| Compound | Space group | Case | Functional | Remark | Result | measured |
|---|---|---|---|---|---|---|
| RuPdSi2 | Pmn21, no. 31 | - | MACE-MPA-0 (machine-learned potential) | - | shear modulus (VRH average) 83.29 GPa; Hill Young's modulus EH 215.3 GPa | - |
| In4SbP3 | P-43m, no. 215 | - | r²SCAN+D3(BJ)-ATM | - | elastic tensor component C44 39.89 GPa; Poisson's ratio (Voigt–Reuss–Hill average) 0.291; empirical Vickers hardness estimate 4.572 GPa; longitudinal sound speed in the polycrystalline material 4.504 km/s; isotropic aggregate VS 2.445 km/s; Debye temperature from elastic constants 268.7 K | - |
| HgCdO2 | R3m | - | DFT-PBEsol | - | volume per atom 17 Å³ per atom | HgCdO2 (C2/m): volume = 15.04 Å³/atom (diffraction) |
| IrP3 | Im-3, no. 204 | lattice fixed to that of IrAs3 | DFT-PBEsol | doubtful: the gap is so narrow that the bands may be inverted | me* 0.88 m_e | - |
| ScAu2 | P6/mmm, no. 191 | at 3 GPa | MACE-MPA-0 (machine-learned potential) | - | shear modulus (VRH average) 11.63 GPa; Hill Young's modulus EH 33.64 GPa; elastic tensor component C11 179.5 GPa; elastic tensor component C12 172.4 GPa; elastic tensor component C13 54.02 GPa; elastic tensor component C33 113.6 GPa | - |
| TiNbCSi | R3m, no. 160 | at 6 GPa | DFT-r2SCAN | - | computed band gap 0.0 eV | - |
| FeGa3 | P42/mnm, no. 136 | (001)-plane biaxial strain: +2.4% | DFT-PBEsol | - | volume per atom 16 Å³ per atom | unstrained FeGa3 (P42/mnm): volume = 16.07 Å³/atom (diffraction) |
| TaS2 | - | atomically thin sheet | DFT-PBE | without LO-TO splitting | ω_max(Γ) 385 cm-1 | - |
| trigonal Se | - | - | MS2 | - | bulk modulus K 11 GPa | bulk modulus = 9.1 GPa (hexagonal, 298 K) |
| CdMg4O5 | I-4m2 | - | DFT (LDA) | - | me* 0.33 m_e | - |
| Cd4Hg2SeS5 | P3m1, no. 156 | (11-20)-plane biaxial strain: +1.5% | DFT-r2SCAN | - | computed band gap 0.5 eV | - |
| Ru4Pt | P-3m1, no. 164 | (0001)-plane biaxial strain: -1% | DFT-r2SCAN | - | average DOS within approximately ±0.2 eV of the Fermi level 0.884 states/eV per atom; total energy per atom referenced to zero strain 5.495 meV/atom; mean in-plane stress σ∥ (positive = tensile) -6.488 GPa | - |
| FeB-type TiSi | Pnma, no. 62 | - | DFT-r2SCAN | - | bulk modulus K 155 GPa | - |
| Ni3Fe | R-3m | +2% uniaxial strain along [11-20] | DFT-PBEsol | - | volume per atom 11 Å³ per atom | unstrained Ni3Fe (Pm-3m): volume = 11.14 Å³/atom (diffraction) |
| FePt | R-3m | spins ferromagnetic | DFT-PBEsol | - | length of lattice vector a 2.690 angstrom; c 12.95 angstrom; crystal density 15.40 g cm⁻³; average nearest-neighbor distance ⟨dNN⟩ 2.659 angstrom | FePt (P4/mmm): density = 15.5 g/cm³ (equiatomic permanent-magnet alloy) |
| Gd2TiAlO6 | P4/mmm, no. 123 | - | DFT-PBEsol | doubtful | average DOS within approximately ±0.2 eV of the Fermi level 0.716 states/eV per atom; spin polarization near EF -95.68 % | - |
| ScInO3 | R32 | -1% biaxial strain in the (0001) plane | DFT-PBE | - | total energy per atom referenced to zero strain 2.752 meV/atom; mean in-plane stress σ∥ (positive = tensile) -3.158 GPa | - |
| B2 WMo | - | - | PET-MAD-S 1.6 (machine-learned potential) | - | volume per atom 16 Å³ per atom | - |
| TiTaW2Mo4 | P4/mmm, no. 123 | (001)-plane biaxial strain: +0.75% | DFT-PBEsol | - | volume per atom 16 Å³ per atom | - |
| ZrGeO4 | P21/c, no. 14 | - | LAK | - | me* 0.55 m_e | - |
| ThSi | P63/mmc, no. 194 | input structure: wurtzite (B4) | MACE-MPA-0 (machine-learned potential) | - | total energy with respect to the Pnma structure 524.8 meV/atom | - |
| CrSe2 | - | atomically thin sheet | DFT-PBE | - | WF 5.5 eV | - |
| CsCoFeF6 | C2/c, no. 15 | - | PBE+U | - | magnetic moment 0.0 μB/atom | - |
| LiNbF3 | P63/mmc, no. 194 | - | LAK | doubtful: it includes the strain energy of another functional's geometry | enthalpy of formation -2.4 eV atom⁻¹ | - |
| 4H-SnS2 | P63mc, no. 186 | - | DFT (LDA) | - | computed minimum vertical band gap 1.233 eV | SnS2 (P-3m1): smallest direct gap = 2.88 eV (optical measurement) |
| Fe2STe | - | atomically thin sheet, uniaxially strained in-plane by +4.8%, normal to a shortest lattice vector | DFT-PBEsol | doubtful | in-plane lateral strain -1.250 % | - |
| Li2FeO3 | Cmc21, no. 36 | (100)-plane biaxial strain: +2% | DFT-PBEsol | - | magnetic moment 0.0 μB/atom | - |
| Zn5S2Se2Te | Imm2, no. 44 | - | DFT (LDA) | - | enthalpy of formation -0.6 eV atom⁻¹ | - |
| IrNiSi4 | R-3m, no. 166 | - | DFT (LDA) | doubtful: it includes the strain energy of another functional's geometry | enthalpy of formation -0.5 eV atom⁻¹ | - |
| PtNi3GeSi3 | Pm, no. 6 | (010)-plane biaxial strain: +2.4% | DFT-PBEsol | - | volume per atom 13 Å³ per atom | - |
| HfNbV2O8 | C2/m, no. 12 | (100)-plane biaxial strain: +1.2% | DFT-PBE | - | largest on-site spin moment 1.439 μ_B; total energy per atom referenced to zero strain 2.555 meV/atom; mean in-plane stress σ∥ (positive = tensile) 3.387 GPa | - |
| CdHgTe2 | P-6m2, no. 187 | at 1 GPa | DFT-PBE | doubtful | c 6.628 angstrom; min. Te–1NN distance 2.830 angstrom; maximum distance from Te to its first-shell neighbors 2.830 angstrom | - |